Simulation summary

When CrSi2 (P6222) is measured, the highest zone-centre phonon is 456 cm⁻¹ (the highest Raman-active mode, at 295 K, by Raman spectroscopy, on a single crystal).
Q: What does r2SCAN give for hexagonal CrSi2 (-0.75% biaxial strain in the (0001) plane) (remark: without LO-TO splitting)?
A: The maximum zone-center phonon frequency (no LO-TO splitting) is 497 cm⁻¹.